Calculated properties

DFT (r2SCAN) run on Cu3Ni in Pm-3m finished: mean atomic volume = 11 Å^3/atom
DFT (LDA) run on MgPbSn in Fmmm finished: E_form = -0.1 eV/atom
rev-vdW-DF2 run on zinc-blende hafnium carbide in F-43m, at 4 GPa finished: mean atomic volume = 15 Å^3/atom
vdW-DF-cx run on 1T-PtSe2 in P-3m1, -3% biaxial strain in the (0001) plane, other dimensions held finished: theoretical band gap Eg = 0.0 eV; vs observed: PtSe2 (1T, P-3m1): band gap = 0.62 eV (film, bilayer, scanning tunneling spectroscopy)
DFT (PBE) run on CdNiO2 in Fd-3m finished: net magnetic moment μ = 0.5 μB per atom
WC run on RuCuAl2 in Cmme, +2.4% uniaxial strain along [100] finished: DOS within ~0.2 eV of EF = 0.519 states/eV per atom
DFT (PBEsol) run on ordered Hf0.25Ti0.75O2 in Pm (remark: doubtful) finished: orientationally averaged effective hole mass (harmonic average) = 4.870 mₑ
rev-vdW-DF2 run on GeBi3SbS7 in P3m1, -2% biaxial strain in the (0001) plane finished: strain perpendicular to the (0001) plane = 2.007 %
DFT (r2SCAN) run on B2 LaZn finished: mean atomic volume = 26 Å^3/atom; vs observed: volume = 26.37 Å³/atom (diffraction)
HSE06@PBE run on ordered Mg0.75Zn0.25O in Cmmm finished: theoretical lowest direct bandgap = 5.076 eV
GW (G₀W₀@PBE) run on HfSnSSe3 in P3m1, +3% biaxial strain in the (0001) plane, other dimensions held finished: theoretical lowest direct bandgap = 1.622 eV
DFT (LDA) run on CoNiSi4 in R-3m, -1.5% uniaxial strain along [0001] finished: mean atomic volume = 12 Å^3/atom
DFT (PBEsol) run on WCu in R-3m, -0.75% biaxial strain in the (0001) plane finished: cell parameter a = 2.658 Å, cell parameter along the c axis = 13.52 Å, density ρ = 14.91 g/cm³, mean nearest-neighbor separation = 2.658 Å, min. Cu–1NN distance = 2.658 Å, maximum distance from Cu to its first-shell neighbors = 2.726 Å
DFT (PBEsol) run on Ti2Te3 in P-31c, -0.8% uniaxial strain along [0001] finished: theoretical band gap Eg = 0.0 eV
DFT (PBE) run on RuNiSi2 in P4/mmm finished: mean atomic volume = 12 Å^3/atom
DFT (r2SCAN) run on Li2Mn3GaO8 in R-3m, at 16 GPa finished: DOS within ~0.4 eV of EF = 0.166 states/eV per atom, degree of spin polarisation around EF = -95.53 %, max. atomic spin moment ms = 2.518 μ_B